Ta3VC4 (space group P21/m), -1% biaxial strain in the (001) plane by DFT-PBEsol -> volume 10.3 A^3/atom
Mg2In2O5 (space group P63/mmc), +1% biaxial strain in the (11-20) plane by PET-MAD-S 1.6 (machine-learned potential) -> volume 13.1 A^3/atom
sulphohalite (Na6S2O8FCl) by PBE+D4 -> volume 14.3 A^3/atom; vs experiment: volume = 14.19 Å³/atom (diffraction)
rock-salt ZrN (space group Fm-3m) by DFT (LDA) -> volume 11.6 A^3/atom; vs experiment: volume = 11.99 Å³/atom (diffraction)
ordered Ba0.5Ca0.5FCl (space group P4mm, no. 99), +0.8% [001] uniaxial strain by DFT (LDA) -> volume 18.8 A^3/atom
rock-salt indium antimonide (space group Fm-3m, no. 225) by DFT-PBEsol -> volume 27.4 A^3/atom; vs experiment: InSb (F-43m): volume = 33.98 Å³/atom (diffraction)
Ba2TiSnO6 (space group P4mm, no. 99) by PET-MAD-S 1.6+D3(BJ) (machine-learned potential) -> volume 13.4 A^3/atom
Ga2AlPAs2 (space group I-4m2) by optB88-vdW -> volume 22.9 A^3/atom
Ru3Pt (space group Pmm2, no. 25) by PET-OMAD-S (machine-learned potential) -> volume 13.7 A^3/atom
HfZrTiTe6 (space group P3m1), +0.75% biaxial strain in the (0001) plane by optB88-vdW -> volume 30.9 A^3/atom
Cd2MgBr6 (space group P-3m1, no. 164) by WC -> volume 27.5 A^3/atom
WTiS2Se2 (space group P3m1, no. 156) by GFN1-xTB (tight binding) (remark: doubtful: it relaxed to a cell whose proportions differ from the given one's by over 8%) -> volume 17.4 A^3/atom
CuAu-ordered Ga0.5In0.5P by PBEsol+D3(BJ) -> volume 22.3 A^3/atom
ordered AlP0.5Sb0.5 (space group P4/mmm, no. 123), at 1.5 GPa by PET-OMAD-S (machine-learned potential) -> volume 19.3 A^3/atom
tetragonal germania, +1.5% [001] uniaxial strain by DFT (LDA) -> volume 9.1 A^3/atom; vs experiment: unstrained GeO2 (P42/mnm): volume = 9.21 Å³/atom (diffraction)
Ge2BiSb3Te8 (space group Cm, no. 8), at 1.5 GPa by PET-OMat-S (machine-learned potential) -> volume 29.8 A^3/atom
AuCoAs2 (space group P-3m1), +3% biaxial strain in the (10-10) plane by DFT-PBE -> volume 17.5 A^3/atom
K2CdSe2O6 (space group R-3m, no. 166), (0001) biaxial strain, ε = +1% by DFT-PBEsol -> volume 16.4 A^3/atom; vs experiment: unstrained K2CdSe2O6 (R-3m): volume = 16.14 Å³/atom (298 K, diffraction)
SnPbSe2 (space group R-3m, no. 166), (10-10) biaxial strain, ε = -3.6% by DFT (r2SCAN) -> volume 27.2 A^3/atom
Ba3Cd2As4 (space group C2/m), -0.5% biaxial strain in the (100) plane by CHGNet 0.3.0+D3(BJ) (machine-learned potential) -> volume 29.0 A^3/atom; vs experiment: unstrained Ba3Cd2As4 (C2/m): volume = 29.56 Å³/atom (296 K, diffraction)
AgCd2FeTe4 (space group Cm, no. 8) by SevenNet-l3i5 (machine-learned potential) -> volume 33.7 A^3/atom
MoGeSi (space group I4mm) by optB86b-vdW -> volume 14.3 A^3/atom
Pb2ZrTiO6 (space group P4/mmm), at 5 GPa by LAK -> volume 13.4 A^3/atom
BAs (space group P63/mmc), -0.5% biaxial strain in the (0001) plane by DFT (LDA) -> volume 17.3 A^3/atom; vs experiment: unstrained BAs (F-43m): volume = 13.63 Å³/atom (diffraction)
As4S3Te3 (space group C2/m) by r2SCAN+D3(BJ) -> volume 24.7 A^3/atom
ordered Sn0.3Ge0.3Si0.4 (space group Imm2, no. 44), (100) biaxial strain, ε = +2.4% by GFN1-xTB (tight binding) -> volume 26.2 A^3/atom
InGa2Sb2As (space group P3m1), at 6 GPa by DFT (LDA) -> volume 25.4 A^3/atom
Ho2Fe14Ga3C2 (space group C2/m, no. 12) by DFT-PBE -> volume 12.7 A^3/atom
La2Pt3Pd3 (space group P-4m2, no. 115), (100) biaxial strain, ε = -2% by PET-OMAD-S (machine-learned potential) -> volume 17.8 A^3/atom
alpha-tin (space group Fd-3m, no. 227) by DFT (r2SCAN) -> volume 35.4 A^3/atom; vs experiment: volume = 34.19 Å³/atom (diffraction)
TaSbO5 (space group I4mm, no. 107), at 10 GPa by PET-OMAD-S (machine-learned potential) -> volume 16.9 A^3/atom
GaAl2P3 (space group P3m1) by DFT-PBEsol -> volume 20.4 A^3/atom